Calculated properties

Crystal & Space group & System & Theory & Calculated band gap [eV] & expt. \\
\hline
wurtzite ZnS & P6$_3$mc & - & HSE06@PBE & 3.46 & band gap = 3.91 eV (2H, 2 K, gap at Gamma) \\
MgGeO3 & R32 & -1.6% biaxial strain in the (11-20) plane & PBE & 2.87 & unstrained MgGeO3 (Pbca): optical gap = 5.68 eV (polycrystal, 295 K, diffuse reflectance) \\
TiOCl & - & two-dimensional (2D) nanosheet, at the lattice parameters of VOCl & HSEsol & 0.00 & - \\
AuAlO2 & R-3m & - & PBEsol & 0.00 & - \\
tetragonal NiCuAl$_2$ & P4/mmm & +3.6% isotropic strain within the (001) plane & PBE & 0.00 & - \\
cubic CdSnAl$_4$O$_8$ & F$\bar{4}$3m & - & revTPSS & 1.10 & - \\
rhombohedral Zn$_2$SeTe & R3m & under uniaxial strain of +1% in the [0001] direction & PBE0@PBE & 2.06 & unstrained ZnSe0.5Te0.5 (alloy, F-43m): band gap = 2.12 eV \\
W2MoS5Se & - & sheet & HSE06@PBE & 2.20 & - \\
Sr2TiPbO6 & I4/m & - & r2SCAN & 2.22 & - \\
tetragonal Pb$_2$ZrTiO$_6$ & P4mm & uniaxially strained by -3% along [001], zero transverse strain & HSE03 & 3.49 & - \\
InSbPAs & Pmm2 & -1.5% biaxial strain in the (010) plane & PBEsol & 0.00 & - \\
cubic Sr$_2$CrWO$_6$ & Fm$\bar{3}$m & - & WC & 0.00 & - \\
monoclinic H$_2$CdGeO$_4$ & Pm & - & GW (G0W0 from PBE) & 3.06 & - \\
triclinic InGa$_3$Al$_2$P$_2$As$_4$ & P1 & under uniaxial strain of +1% in the [100] direction & HSE06@PBE & 1.77 & - \\
AsI3 & R-3 & -1.6% uniaxial strain along [1-100] & HSE06@PBE & 2.84 & unstrained AsI3 (R-3): band gap = 2.31 eV (90 K, indirect, optical absorption) \\
triclinic CuGa$_2$Al$_3$O$_8$ & P1 & at the lattice parameters of CuIn$_2$Al$_3$O$_8$ & PBEsol & 0.45 & - \\
ZrTaMn & Imma & -3% biaxial strain in the (010) plane, other dimensions held & PBE & 0.00 & - \\
hexagonal PbZnS$_2$ & P6$_3$mc & at the lattice parameters of PbZnSe$_2$ & PBE & 1.21 & - \\
2H-ScCuO$_2$ & P6$_3$/mmc & +1.2% isotropic strain within the (10$\bar{1}$0) plane & B3LYP & 4.06 & unstrained ScCuO2 (phase not stated): optical gap = 3.3 eV \\
rhombohedral InSbSe$_2$Te & R3m & - & HSEsol & 0.54 & - \\
orthorhombic WMo$_6$ & Fmmm & under biaxial strain of +2.25% in the (001) plane, other dimensions fixed & PBEsol & 0.00 & - \\
Ti3IrSi4 & Pm & -0.75% uniaxial strain along [100] & r2SCAN+D3(BJ)-ATM & 0.00 & - \\
trigonal Al$_5$BN$_6$ & P3m1 & - & LDA & 4.23 & - \\
zinc-blende AlP & F-43m & +1.5% uniaxial strain along [001] & GW (G0W0 from PBE) & 2.22 & unstrained AlP (F-43m): band gap = 2.45 eV (300 K, indirect) \\
tetragonal Cs$_2$NaAuCl$_6$ & I4/mmm & P = 1.5 GPa & PBE+D3 & 0.86 & - \\
monoclinic BaSrZr$_2$O$_6$ & Pm & at the lattice parameters of BaSrTi$_2$O$_6$ & vdW-DF-cx & 3.44 & - \\
trigonal MnZnO$_2$ & P3m1 & spins antiparallel between neighbouring (10$\bar{1}$1) planes & PBEsol & 0.00 & - \\
2H-MoTe2 & P63/mmc & - & GW (G0W0 from PBE) & 0.97 & band gap = 1.0 eV (2H) \\
rhombohedral Zn$_2$SnSiO$_6$ & R3 & - & AM05 & 2.31 & - \\
cubic K$_2$NaAlF$_6$ & Fm$\bar{3}$m & -1.5% isotropic strain within the (111) plane & LDA & 7.51 & - \\
monoclinic HfSn$_3$S$_8$ & P2/m & under biaxial strain of +1% in the (001) plane, other dimensions fixed & HSE06@PBE & 0.90 & - \\
cubic InBi & F$\bar{4}$3m & under biaxial strain of +3% in the (110) plane, other dimensions fixed & PBEsol & 0.00 & - \\